{"formula": "IrPtRh4Ni2Al8", "sg": "Imm2", "case": "-4.5% uniaxial strain along [001]", "xc": "DFT (r2SCAN)", "atomic volume [Å3/atom]": 13.1}
{"formula": "BeAs2", "sg": "C2/c", "case": "+0.8% biaxial strain in the (001) plane", "xc": "DFT (r2SCAN)", "CBM effective mass [m₀]": 0.18}
{"formula": "InGe2Te3", "sg": "Immm", "case": "+3% biaxial strain in the (001) plane", "xc": "rMS-RPBEl", "mean density of states in a window of roughly ±0.2 eV centred on EF [states/eV per atom]": 0.411}
{"formula": "COTe", "sg": "R3m", "xc": "PET-OMat-S+D3(BJ) (machine-learned potential)", "softest optical mode frequency at q = 0 (negative if unstable) [cm⁻¹]": 103.4}
{"formula": "brookite TiO2", "sg": "Pbca", "case": "+1.8% shear strain between [001] and [100]", "xc": "rigid-ion Morse (force field)", "total energy per atom referenced to zero strain [meV/atom]": 1.266, "τ [GPa]": 2.076}
{"formula": "Pb4MgSeTe4", "sg": "I4/mmm", "xc": "DFT-PBEsol", "formation energy [eV/atom]": -0.47}
{"formula": "Mo-Os compound MoOs3", "sg": "Pmmn", "xc": "rev-vdW-DF2", "mean density of states in a window of roughly ±0.2 eV centred on EF [states/eV per atom]": 0.795}
{"formula": "NaP3O8", "sg": "C2/m", "case": "-2% [001] uniaxial strain", "xc": "DFT (r2SCAN)", "calculated smallest direct gap [eV]": 5.475}
{"formula": "La-Zn-Al-Ga compound LaZnAl2Ga", "sg": "I4mm", "xc": "PET-OMAD-S (machine-learned potential)", "compression modulus [GPa]": 72}
{"formula": "cesium nickel rhodium chloride (CsNiRhCl6)", "sg": "P-31m", "case": "+3% [11-20]/[1-100] shear strain", "xc": "hybrid DFT (HSE06)", "maximum spin magnetic moment on a single atom [μ_B]": 1.510}
{"formula": "LaAlP2O6", "sg": "R-3m", "xc": "DFT-PBEsol", "atomic volume [Å3/atom]": 11.4}
{"formula": "C6H6N4O2", "sg": "P-1", "xc": "SevenNet-0+D3(BJ) (machine-learned potential)", "atomic volume [Å3/atom]": 9.3, "measured": "volume 9.31 Å³/atom (153 K, diffraction)"}